Formula; Space group; System; Method; Volume [Å³ per atom]; measured
C7H7ClO4; #2; biaxially strained by +4.5% in the (010) plane; PET-OMat-S+D3(BJ) (machine-learned potential); 10.7; unstrained C7H7ClO4 (P-1): volume 10.36 Å³/atom (120 K, diffraction)
Zn3Mg3Se5Te; C2/m; -; PET-MAD-S 1.6 (machine-learned potential); 20.8; -